{"formula": "GaAl₂P₃", "sg": "Imm2", "xc": "GGA-PBEsol", "VRH shear modulus G [GPa]": 47.95, "Hill Young's modulus EH [GPa]": 121.4}
{"formula": "TaNb₃As₂Bi₂", "sg": "Cm", "xc": "PET-OMAD-S (machine-learned potential)", "VRH shear modulus G [GPa]": 65.17, "Hill Young's modulus EH [GPa]": 168.6}
{"formula": "Al₃NP₂", "sg": "P3m1", "xc": "revPBE", "VRH shear modulus G [GPa]": 49.06, "Hill Young's modulus EH [GPa]": 125.0, "elastic stiffness c11 [GPa]": 153.3, "elastic stiffness c12 [GPa]": 58.76, "elastic stiffness c13 [GPa]": 48.91, "elastic stiffness c33 [GPa]": 217.4}
{"formula": "MgZn₅S₆", "sg": "R3", "xc": "MACE-MPA-0 (machine-learned potential)", "VRH shear modulus G [GPa]": 28.42, "Hill Young's modulus EH [GPa]": 74.58, "elastic stiffness c11 [GPa]": 107.0, "elastic stiffness c12 [GPa]": 52.88, "elastic stiffness c13 [GPa]": 39.55, "elastic stiffness c33 [GPa]": 118.0}
{"formula": "MoTiB₂", "sg": "I4₁md", "xc": "SevenNet-0 (machine-learned potential)", "VRH shear modulus G [GPa]": 101.2, "Hill Young's modulus EH [GPa]": 268.3, "elastic stiffness c11 [GPa]": 366.6, "elastic stiffness c12 [GPa]": 195.8, "elastic stiffness c13 [GPa]": 194.0, "elastic stiffness c33 [GPa]": 409.9}
{"formula": "SiS₂", "sg": "P3₂21", "xc": "MACE-MPA-0 (machine-learned potential)", "VRH shear modulus G [GPa]": 19.97, "Hill Young's modulus EH [GPa]": 49.80, "elastic stiffness c11 [GPa]": 47.94, "elastic stiffness c12 [GPa]": 24.47, "elastic stiffness c13 [GPa]": 15.60, "elastic stiffness c33 [GPa]": 95.34}
{"formula": "zinc-blende Si₀.₅Ge₀.₅", "xc": "GGA-PBE", "VRH shear modulus G [GPa]": 54.74, "Hill Young's modulus EH [GPa]": 131.8, "elastic stiffness c11 [GPa]": 129.1, "elastic stiffness c12 [GPa]": 46.53, "elastic stiffness c44 [GPa]": 66.13}
{"formula": "AlB5As6", "sg": "P-6m2", "xc": "SevenNet-l3i5+D3(BJ) (machine-learned potential)", "VRH shear modulus G [GPa]": 21.91, "Hill Young's modulus EH [GPa]": 56.93, "elastic stiffness c11 [GPa]": 214.1, "elastic stiffness c12 [GPa]": 122.0, "elastic stiffness c13 [GPa]": -9.72, "elastic stiffness c33 [GPa]": 27.52}
{"formula": "diamond-cubic Ge", "sg": "Fd-3m", "xc": "GFN1-xTB (tight binding)", "VRH shear modulus G [GPa]": 32.89, "Hill Young's modulus EH [GPa]": 85.22, "elastic stiffness c11 [GPa]": 104.1, "elastic stiffness c12 [GPa]": 52.16, "elastic stiffness c44 [GPa]": 38.54, "Voigt-Reuss-Hill Poisson ratio ν_VRH": 0.295, "expt.": "shear modulus = 54.8 GPa, Young's modulus = 128 GPa, C11 = 129 GPa (diamond), C12 = 48.3 GPa (single crystal, 298 K, adiabatic), C44 = 67.1 GPa (at room temperature, by ultrasonic waves, on a single crystal), Poisson's ratio = 0.278 (diamond cubic, 125 to 375 K)"}
{"formula": "GaIn4N5", "sg": "R3m", "xc": "PET-OMat-S (machine-learned potential)", "VRH shear modulus G [GPa]": 60.37, "Hill Young's modulus EH [GPa]": 155.9, "elastic stiffness c11 [GPa]": 217.9, "elastic stiffness c12 [GPa]": 82.35, "elastic stiffness c13 [GPa]": 66.58, "elastic stiffness c33 [GPa]": 254.0}
{"formula": "AlN", "sg": "Fm-3m", "xc": "PET-OMAD-S (machine-learned potential)", "VRH shear modulus G [GPa]": 222.2, "Hill Young's modulus EH [GPa]": 515.2, "elastic stiffness c11 [GPa]": 441.1, "elastic stiffness c12 [GPa]": 157.6, "elastic stiffness c44 [GPa]": 300.2, "Voigt-Reuss-Hill Poisson ratio ν_VRH": 0.159, "expt.": "AlN (P63mc): shear modulus = 130 GPa; AlN (hexagonal, P63mc): Young's modulus = 350 GPa (ceramic), Poisson's ratio = 0.25 (ceramic)"}
{"formula": "ZrTa₃Si₈", "sg": "Cm", "xc": "SevenNet-l3i5 (machine-learned potential)", "VRH shear modulus G [GPa]": 58.68, "Hill Young's modulus EH [GPa]": 157.9}
{"formula": "KAlHf₂O₆", "sg": "Fm-3m", "xc": "MACE-MPA-0 (machine-learned potential)", "VRH shear modulus G [GPa]": 66.45, "Hill Young's modulus EH [GPa]": 172.7, "elastic stiffness c11 [GPa]": 305.6, "elastic stiffness c12 [GPa]": 62.77, "elastic stiffness c44 [GPa]": 43.32, "Voigt-Reuss-Hill Poisson ratio ν_VRH": 0.300}
{"formula": "Sr₂HfPbO₆", "sg": "Fm-3m", "xc": "MACE-MPA-0 (machine-learned potential)", "VRH shear modulus G [GPa]": 74.55, "Hill Young's modulus EH [GPa]": 190.7, "elastic stiffness c11 [GPa]": 271.4, "elastic stiffness c12 [GPa]": 79.69, "elastic stiffness c44 [GPa]": 62.98, "Voigt-Reuss-Hill Poisson ratio ν_VRH": 0.279}
{"formula": "Pb₂ZrNbO₆", "sg": "P4/mmm", "xc": "SevenNet-0 (machine-learned potential)", "VRH shear modulus G [GPa]": 58.40, "Hill Young's modulus EH [GPa]": 156.2, "elastic stiffness c11 [GPa]": 232.7, "elastic stiffness c12 [GPa]": 150.8, "elastic stiffness c13 [GPa]": 96.05, "elastic stiffness c33 [GPa]": 291.3}
{"formula": "InTe", "sg": "C2/m", "xc": "PBE+D3(BJ)", "VRH shear modulus G [GPa]": 17.36, "Hill Young's modulus EH [GPa]": 43.94, "Voigt-Reuss-Hill Poisson ratio ν_VRH": 0.265}
{"formula": "Hf₂ZrV", "sg": "Imm2", "xc": "PET-OMat-S (machine-learned potential)", "VRH shear modulus G [GPa]": 22.08, "Hill Young's modulus EH [GPa]": 61.56, "Voigt-Reuss-Hill Poisson ratio ν_VRH": 0.394, "vL (polycrystal) [km s⁻¹]": 3.542, "polycrystalline transverse sound velocity [km s⁻¹]": 1.480, "Debye temperature derived from elastic moduli [K]": 181.9}
{"formula": "ordered Si₁.₅Ge₀.₅C", "sg": "I-4m2", "xc": "PET-MAD-S 1.6 (machine-learned potential)", "VRH shear modulus G [GPa]": 98.10, "Hill Young's modulus EH [GPa]": 240.4, "elastic stiffness c11 [GPa]": 235.3, "elastic stiffness c12 [GPa]": 68.83, "elastic stiffness c13 [GPa]": 107.2, "elastic stiffness c33 [GPa]": 298.3}
{"formula": "CuIn₂Sn₂", "sg": "I4/mmm", "xc": "PET-OMAD-S (machine-learned potential)", "VRH shear modulus G [GPa]": 5.60, "Hill Young's modulus EH [GPa]": 16.22, "elastic stiffness c11 [GPa]": 74.37, "elastic stiffness c12 [GPa]": 41.97, "elastic stiffness c13 [GPa]": 46.17, "elastic stiffness c33 [GPa]": 54.45}
{"formula": "ScN", "sg": "Fm-3m", "case": "lattice fixed to that of InN", "xc": "r²SCAN", "VRH shear modulus G [GPa]": 123.9, "Hill Young's modulus EH [GPa]": 285.7, "elastic stiffness c11 [GPa]": 247.5, "elastic stiffness c12 [GPa]": 81.96, "elastic stiffness c44 [GPa]": 162.4}
{"formula": "ZrTa₃Si₄C₈", "sg": "I-4m2", "xc": "PET-OMAD-S (machine-learned potential)", "VRH shear modulus G [GPa]": 63.75, "Hill Young's modulus EH [GPa]": 172.3, "elastic stiffness c11 [GPa]": 330.0, "elastic stiffness c12 [GPa]": 96.30, "elastic stiffness c13 [GPa]": 148.4, "elastic stiffness c33 [GPa]": 296.1}
{"formula": "ordered CdSe₀.₅Te₀.₅", "sg": "P-4m2", "xc": "Stillinger-Weber (force field)", "VRH shear modulus G [GPa]": 24.34, "Hill Young's modulus EH [GPa]": 62.35, "elastic stiffness c11 [GPa]": 80.79, "elastic stiffness c12 [GPa]": 25.84, "elastic stiffness c13 [GPa]": 34.88, "elastic stiffness c33 [GPa]": 73.92}
{"formula": "HfTi₂NbSi₈", "sg": "Pm", "xc": "PET-OMAD-S (machine-learned potential)", "VRH shear modulus G [GPa]": 92.88, "Hill Young's modulus EH [GPa]": 227.5, "Voigt-Reuss-Hill Poisson ratio ν_VRH": 0.225, "vL (polycrystal) [km s⁻¹]": 6.824, "polycrystalline transverse sound velocity [km s⁻¹]": 4.066, "Debye temperature derived from elastic moduli [K]": 548.5}
{"formula": "HgZn7S6Se2", "sg": "Cm", "xc": "Stillinger-Weber (force field)", "VRH shear modulus G [GPa]": 31.32, "Hill Young's modulus EH [GPa]": 83.43}
{"formula": "CdTe", "sg": "P6₄22", "xc": "GGA-PBEsol", "VRH shear modulus G [GPa]": 17.33, "Hill Young's modulus EH [GPa]": 46.34, "Voigt-Reuss-Hill Poisson ratio ν_VRH": 0.337, "vL (polycrystal) [km s⁻¹]": 3.277, "polycrystalline transverse sound velocity [km s⁻¹]": 1.625, "Debye temperature derived from elastic moduli [K]": 174.1, "expt.": "CdTe (F-43m): shear modulus = 13.9 GPa (polycrystal), Young's modulus = 36.5 GPa, Poisson's ratio = 0.4; CdTe (cubic, F-43m): Debye temperature = 160 K; CdTe (zincblende, F-43m): longitudinal speed of sound = 3.4 km/s (300 K), transverse speed of sound = 1.7 km/s (300 K)"}
{"formula": "ordered Si₀.₅Sn₀.₅", "sg": "I2₁2₁2₁", "xc": "PET-OMat-S (machine-learned potential)", "VRH shear modulus G [GPa]": 33.32, "Hill Young's modulus EH [GPa]": 82.73, "Voigt-Reuss-Hill Poisson ratio ν_VRH": 0.242, "empirical Vickers hardness estimate [GPa]": 5.031, "vL (polycrystal) [km s⁻¹]": 4.702, "polycrystalline transverse sound velocity [km s⁻¹]": 2.745}
{"formula": "InGa₃As₂Sb₂", "sg": "Amm2", "xc": "GGA-PBE", "VRH shear modulus G [GPa]": 28.72, "Hill Young's modulus EH [GPa]": 71.88, "Voigt-Reuss-Hill Poisson ratio ν_VRH": 0.252, "empirical Vickers hardness estimate [GPa]": 4.336, "vL (polycrystal) [km s⁻¹]": 4.059, "polycrystalline transverse sound velocity [km s⁻¹]": 2.338}
{"formula": "IrRuNi6Si8", "sg": "Pm", "xc": "MACE-MPA-0 (machine-learned potential)", "VRH shear modulus G [GPa]": 73.80, "Hill Young's modulus EH [GPa]": 193.1, "Voigt-Reuss-Hill Poisson ratio ν_VRH": 0.308, "vL (polycrystal) [km s⁻¹]": 6.107, "polycrystalline transverse sound velocity [km s⁻¹]": 3.217, "Debye temperature derived from elastic moduli [K]": 459.5}
{"formula": "ZnSiO₃", "sg": "R32", "xc": "rigid-ion Morse (force field)", "VRH shear modulus G [GPa]": 73.58, "Hill Young's modulus EH [GPa]": 198.6, "elastic stiffness c11 [GPa]": 344.7, "elastic stiffness c12 [GPa]": 187.5, "elastic stiffness c13 [GPa]": 110.3, "elastic stiffness c33 [GPa]": 473.0}
{"formula": "PdPtNi₂", "sg": "R-3m", "xc": "PET-OMat-S (machine-learned potential)", "VRH shear modulus G [GPa]": 81.66, "Hill Young's modulus EH [GPa]": 215.2, "elastic stiffness c11 [GPa]": 319.7, "elastic stiffness c12 [GPa]": 146.3, "elastic stiffness c13 [GPa]": 124.5, "elastic stiffness c33 [GPa]": 341.8}
{"formula": "ZrTi₃Si₂Ge₂", "sg": "Pm", "xc": "MACE-MPA-0 (machine-learned potential)", "VRH shear modulus G [GPa]": 84.76, "Hill Young's modulus EH [GPa]": 214.0, "Voigt-Reuss-Hill Poisson ratio ν_VRH": 0.262, "vL (polycrystal) [km s⁻¹]": 6.849, "polycrystalline transverse sound velocity [km s⁻¹]": 3.888, "Debye temperature derived from elastic moduli [K]": 509.1}
{"formula": "Co", "sg": "Fm-3m", "xc": "PET-OMat-S (machine-learned potential)", "VRH shear modulus G [GPa]": 97.32, "Hill Young's modulus EH [GPa]": 244.9, "elastic stiffness c11 [GPa]": 240.7, "elastic stiffness c12 [GPa]": 132.7, "elastic stiffness c44 [GPa]": 144.3, "Voigt-Reuss-Hill Poisson ratio ν_VRH": 0.258, "expt.": "Young's modulus = 199.7 GPa (β (fcc), 298 K), C11 = 225 GPa (298 K), C12 = 160 GPa (298 K), C44 = 92 GPa (298 K), Poisson's ratio = 0.337 (β (fcc), 298 K); Co (P63/mmc): shear modulus = 76.532 GPa"}